Computed values

vdW-DF-cx gives Bi4Po3 (space group R-3m) a crystal density of 9.83 g/cm³, an E$_{compound}$ − E$_{competing}$ phases of -24 meV/atom and an electronic density of states at the Fermi level N(E$_{F}$) of 0.06 per eV per atom.
r2SCAN meta-GGA gives CaMgGe$_{2}$N$_{4}$ (space group I$\bar{4}$, #82) a cell volume per atom of 12.4 Å³ per atom.
r2SCAN meta-GGA gives YPO$_{4}$ (yttrium orthophosphate) (space group I4$_{1}$/a, #88) a theoretical direct gap E$_{g}$^dir of 6.11 eV. Experimentally, YPO4 (I41/amd) has an optical gap of 8.55 eV (powder, 7 K, exciton peak in VUV luminescence excitation spectrum).
HSE06 hybrid DFT gives Mg$_{3}$ZnO$_{4}$ (space group Pm$\bar{3}$m, #221) a theoretical direct gap E$_{g}$^dir of 5.29 eV.
phonons alone in r2SCAN, at 300 K predicts that Li$_{9}$MgB$_{9}$ (space group P$\bar{6}$m2, #187) has an electron MFP at 300 K from r²SCAN of 17.7 nm.
r2SCAN meta-GGA predicts that GeCl2 (space group C2/c) has an electron band mass of 0.61 m_0.
G0W0 with spin-orbit coupling predicts that LiPH2 (space group Imm2) has a theoretical electronic band gap of 4.59 eV.
r2SCAN+rVV10 gives KBaScH$_{6}$ (space group P$\bar{6}$, #174) a total magnetic moment per atom of 0.00 Bohr magnetons per atom.
r2SCAN meta-GGA gives Ba$_{5}$Ga (space group P4/mmm, #123) a cell volume per atom of 55.1 Å³ per atom.
HSE06 hybrid DFT predicts that spinel HgAl$_{2}$S$_{4}$ has a theoretical electronic band gap of 2.38 eV.
r2SCAN meta-GGA predicts that Sr$_{4}$NiAu (space group P2$_{1}$/c, #14) has a spectral width of the transparent region above the lowest plasmon frequency of 0.00 eV, a hyperbolic bandwidth of 0.00 eV, a chroma of 5, a lightness in CIE L*a*b* colour space of 79, an a* of 1 and a b* (yellowness/blueness) of 5.
r2SCAN+rVV10 gives CsNaHfSe$_{3}$ (space group Cmcm, #63) a total magnetic moment per atom of 0.00 Bohr magnetons per atom.
r2SCAN+rVV10 gives MgSnS2 (space group I41/amd) a cell volume per atom of 21.2 Å³ per atom.
r2SCAN, from the optical spectrum gives ThHfN$_{2}$ (space group R$\bar{3}$m, #166) an ω$_{p}$,intra of 4.82 eV.
r2SCAN meta-GGA predicts that Ba$_{2}$SrTaO$_{5}$(OH) (space group P1, #1) has an ε$_{elec}$ from r2SCAN of 3.72.
r2SCAN meta-GGA predicts that Nd$_{2}$TiN$_{2}$S$_{2}$ (space group Fmm2, #42) has a cell volume per atom of 17.0 Å³ per atom.
r2SCAN meta-GGA gives LiReO$_{4}$ (lithium rhenate(VII)) (space group I4$_{1}$/a, #88) a static relative permittivity of 11.1.
r2SCAN meta-GGA gives LiLuO$_{2}$ (space group R$\bar{3}$m, #166) a theoretical direct gap E$_{g}$^dir of 5.20 eV.
r2SCAN meta-GGA gives Ru3P2 (space group P-3m1) a cell volume per atom of 13.8 Å³ per atom.
DFT (PBEsol) gives SrNi$_{2}$Ge$_{2}$ (space group I4/mmm, #139) a formation enthalpy of -0.55 eV atom⁻¹.
HSE06 hybrid DFT predicts that AlPO$_{4}$ (aluminum orthophosphate) (space group Cmcm, #63) has a theoretical direct gap E$_{g}$^dir of 7.39 eV.
r2SCAN meta-GGA predicts that Pr$_{6}$O$_{7}$Se$_{2}$ (space group P31m, #157) has a clamped-ion dielectric permittivity ε(∞) of 4.71, a lowest zone-centre optical mode frequency of 97 cm⁻¹, a highest Γ-point phonon frequency including LO–TO splitting of 547 cm⁻¹ and an average polar-mode frequency ⟨ω⟩ of 214 cm⁻¹.
r2SCAN meta-GGA gives Zn3GaRhO6 (space group R3m) a compression modulus of 184 GPa.
r2SCAN meta-GGA gives CaMgPb$_{4}$H$_{2}$ (space group P4mm, #99) a total magnetic moment per atom of 0.00 Bohr magnetons per atom.
r2SCAN meta-GGA predicts that BaAg3Sn (space group I4mm) has a total magnetic moment per atom of 0.00 Bohr magnetons per atom.
DFT (PBEsol) gives rock-salt ruthenium monohydride a superconducting coherence length in the clean limit of 270 nm, a twice the first moment of the Eliashberg function α²F(ω) of 779 meV², a superconducting gap variation over the Fermi surface of 50 %, a London magnetic penetration depth of the defect-free crystal of 28 nm and an Allen–Dynes logarithmic average frequency of 26.1 meV.
DD-RSH-CAM with spin-orbit coupling gives β-thallium(I) tellurite a theoretical E$_{g}$^dir − E$_{g}$ (DD-RSH-CAM) of 0.11 eV.
HSE06 hybrid DFT predicts that BaB$_{4}$O$_{7}$ (barium tetraborate) (space group R$\bar{3}$, #148) has a theoretical direct gap E$_{g}$^dir of 6.18 eV.
HSE06 hybrid DFT gives cubic perovskite cesium tin triiodide a theoretical electronic band gap of 0.49 eV.
r2SCAN meta-GGA predicts that Ba$_{2}$MgGe$_{2}$ (space group P4/mbm, #127) has a hyperbolic bandwidth of 0.00 eV, a chroma of 6, a lightness in CIE L*a*b* colour space of 72, an a* of -5, a b* (yellowness/blueness) of -2 and a smallest eigenvalue of the plasma frequency tensor of 1.42 eV.
r2SCAN+rVV10 gives BaPtSb (space group P$\bar{6}$m2, #187) a smallest eigenvalue of the plasma frequency tensor of 1.66 eV, a solar absorptivity of a planar surface of 51 %, a LSPR quality factor −ε′/ε″ (λ = 532 nm) of 0.01, an optical reflectance for 532 nm light of 50 %, a visible light transmittance of a film 10 nm thick of 55 % and a reflectance difference between polarizations at 532 nm of 30 points.
r2SCAN meta-GGA predicts that Si12O23 (space group P21) has a total magnetic moment per atom of 0.00 Bohr magnetons per atom.